FeCu2 (space group Fmmm)
functional: MACE-MPA-0 (machine-learned potential)
remark: not the ground state
cell volume per atom: 12.0 A^3/atom

cadmium sulfide (space group P42/mnm)
functional: BEEF-vdW
cell volume per atom: 28.0 A^3/atom
measured: CdS (F-43m): volume 24.81 Å³/atom (diffraction)

B3NP2 (space group P3m1)
functional: r²SCAN
cell volume per atom: 9.8 A^3/atom

Ta5NbC2As2 (space group Amm2)
functional: r²SCAN
cell volume per atom: 14.7 A^3/atom

sodium tetraselenophosphate (space group Pmn21)
functional: r²SCAN
cell volume per atom: 29.7 A^3/atom

Mg2CdSnSe4 (space group Fmmm)
functional: SevenNet-l3i5 (machine-learned potential)
cell volume per atom: 23.5 A^3/atom

RbRuS2 (space group C2/c), at 1.5 GPa
functional: r²SCAN
cell volume per atom: 24.8 A^3/atom

SrAgZn (space group P-62m)
functional: r²SCAN
cell volume per atom: 24.7 A^3/atom

PtZr3S6Se2 (space group R-3m), -0.8% [0001] uniaxial strain
functional: PET-OMat-S (machine-learned potential)
cell volume per atom: 23.4 A^3/atom

V6Ga2C (space group I4/mmm), -0.75% biaxial strain in the (100) plane
functional: GGA-PBEsol
cell volume per atom: 12.6 A^3/atom

Be2SnPbAs4 (space group I-4), at 2 GPa
functional: r²SCAN
cell volume per atom: 22.2 A^3/atom

Sn9Si2C (space group P3m1), -0.8% [1-100] uniaxial strain
functional: GFN1-xTB (tight binding)
cell volume per atom: 27.9 A^3/atom

MgHgZn2Se2S2 (space group Cm)
functional: HSE06
cell volume per atom: 23.7 A^3/atom

Co3Pt4Cu5 (space group P3m1), -1.5% [11-20] uniaxial strain
functional: GGA-PBEsol
cell volume per atom: 12.6 A^3/atom

BeCo2Si (space group P4/mmm)
functional: LDA
cell volume per atom: 9.1 A^3/atom

MnFe3Co3Pt (space group P4mm)
functional: HSE06
remark: not the ground state; doubtful
cell volume per atom: 13.2 A^3/atom